[DFT-LDA] CoPdAg2In in P3m1, +0.8% biaxial strain in the (0001) plane: average DOS within approximately ±0.2 eV of the Fermi level = 1.346 states/eV per atom, spin polarization near the Fermi level = -71.57 %, largest on-site spin moment = 1.707 μ_B
[PET-OMat-S (machine-learned potential)] tetragonal Mg3Au4Al in P4/mmm: lowest q = 0 optical phonon frequency ν_opt (minus sign if imaginary) = 37.85 cm^-1
[HSE06 hybrid DFT] cubic HgNi in Pm-3m, -1.5% equibiaxial strain in (001): average DOS within approximately ±0.2 eV of the Fermi level = 0.414 states/eV per atom, Fermi-surface average of vF = 8.261 10⁵ m/s, energy difference ΔE with respect to the unstrained lattice = -0.492 meV atom⁻¹, ⟨σ∥⟩ (tension positive) = -0.025 GPa
[DFT (PBEsol)] TaRhNi4 in F-43m, +0.75% biaxial strain in the (001) plane: volume per atom = 11.9 Å^3/atom
[vdW-DF] LuIr4Au in F-43m: calculated VBM–CBM gap = 0.00 eV
[r2SCAN meta-GGA] tetragonal Hf3TiC4 in P4/mmm: density = 10.95 g cm⁻³, average nearest-neighbour interatomic distance = 2.237 Å, a-axis lattice constant = 3.239 Å, c lattice constant = 9.124 Å, average distance from the Ti site to its 6 nearest neighbors = 2.265 Å
[HSE06 hybrid DFT] cubic Y6AlGaN2 in Fm-3m: longitudinal sound speed in the polycrystalline material = 6.130 km s⁻¹, polycrystalline shear wave velocity = 3.785 km s⁻¹, elastic-constant Debye temperature TD = 447.8 K
[MACE-MPA-0+D3(BJ) (machine-learned potential)] trigonal CsCdGaCl6 in P312: volume per atom = 32.2 Å^3/atom
[AM05] chalcopyrite MgSiP2 in I-42d, under +0.75% shear between [100] and [001]: calculated VBM–CBM gap = 1.22 eV [experiment: unstrained MgSiP2 (chalcopyrite, I-42d): band gap 2.34 eV (UV-vis-NIR transmittance)]
[SCAN] Ni3PdZn8 in Pm-3m (remark: doubtful): average DOS within approximately ±0.4 eV of the Fermi level = 0.378 states/eV per atom
[DFT (PBEsol)] CrTiSi3C5 in P3m1: C44 = 48.25 GPa, largest on-site spin moment = 1.681 μ_B, Poisson's ratio (Voigt–Reuss–Hill average) = 0.312, longitudinal sound speed in the polycrystalline material = 9.267 km s⁻¹, polycrystalline shear wave velocity = 4.845 km s⁻¹, elastic-constant Debye temperature TD = 726.2 K
[HISS] trigonal Cd5ZnS4Te2 in P3m1: volume per atom = 27.1 Å^3/atom
[r2SCAN meta-GGA] orthorhombic La2RhPd in Amm2: average DOS within approximately ±0.2 eV of the Fermi level = 0.572 states/eV per atom, Fermi-surface average of vF = 5.319 10⁵ m/s, Drude ħω_p (rms average over x, y and z) = 4.413 eV, direction-averaged resistivity scaling figure of merit (ρ0λ) = 14.77 10⁻¹⁶ Ω m²
[HSE06 hybrid DFT] CaPtCN in P4/nmm, on the lattice of CaNiCN: average DOS within approximately ±0.2 eV of the Fermi level = 0.143 states/eV per atom
[DFT (PBEsol)] monoclinic AgAuI2 in C2/m: bulk modulus B = 12 GPa
[PET-OMat-S (machine-learned potential)] TaNiCo4 in F-43m: volume per atom = 12.0 Å^3/atom